strontium oxyorthosilicate (Sr3SiO5) (P4/ncc, #130) by DFT (r2SCAN) → mean atomic volume 14.5 Å3/atom [measured: volume 14.32 Å³/atom (diffraction)]
Cs1 Ir2 P2 (I4/mmm, #139) by r²SCAN+rVV10 → mean atomic volume 22.0 Å3/atom
Tl3ZnF5 (P1) by DFT (r2SCAN) → mean atomic volume 18.8 Å3/atom
Rh1 Sb1 Y1 (F-43m, #216) by DFT (r2SCAN) → mean atomic volume 23.1 Å3/atom